Computed values

cubic KTaO3 (pressurized to 20 GPa) was studied in LAK, where its cell volume per atom equals 12 Å^3/atom. In the lab, KTaO3 (Pm-3m) at ambient pressure shows a volume of 12.69 Å³/atom (298 K, diffraction).

trigonal zirconium niobium carbide (ZrNbC2) (P-3m1) was studied in GGA-PBEsol, where its cell volume per atom equals 12 Å^3/atom.

NaCl-type TlBr was studied in LDA, where its cell volume per atom equals 34 Å^3/atom. Measurements on TlBr (Pm-3m) find a volume of 31.52 Å³/atom (diffraction).

wurtzite AlN (P63mc) (+0.75% uniaxial strain along [11-20]) was studied in PBE+D3, where its cell volume per atom equals 11 Å^3/atom. Experiment gives unstrained AlN (P63mc) a volume of 10.43 Å³/atom (diffraction).

B2AsSb (R3m) (+4.5% biaxial strain in the (11-20) plane) was studied in GGA-PBEsol, where its cell volume per atom equals 17 Å^3/atom.

tetragonal B2 N1 P1 (P-4m2) was studied in LDA, where its cell volume per atom equals 8 Å^3/atom.

half-Heusler HfNiSn was studied in GGA-PBEsol, where its cell volume per atom equals 18 Å^3/atom. Experimentally, HfNiSn (F-43m) has a volume of 18.76 Å³/atom (diffraction).

lonsdaleite Si (+0.5% strain applied along the [11-20] axis) was studied in SCC-DFTB (tight binding), where its cell volume per atom equals 20 Å^3/atom. As measured, unstrained Si (Fd-3m) has a volume of 20.02 Å³/atom (diffraction).

Within GGA-PBEsol, cubic mercury telluride (HgTe) (F-43m) is found to have a cell volume per atom of 35 Å^3/atom. In the lab, it shows a volume of 33.70 Å³/atom (diffraction).

Within GGA-PBE, VGa2 (P6/mmm) is found to have a cell volume per atom of 15 Å^3/atom.

tetragonal intermetallic MoCu (P4/mmm) was studied in GGA-PBEsol, where its cell volume per atom equals 13 Å^3/atom.

Within PBEsol+D3(BJ), cubic magnesium oxide (MgO) (Fm-3m) is found to have a cell volume per atom of 9 Å^3/atom. As measured, it has a volume of 9.33 Å³/atom (diffraction).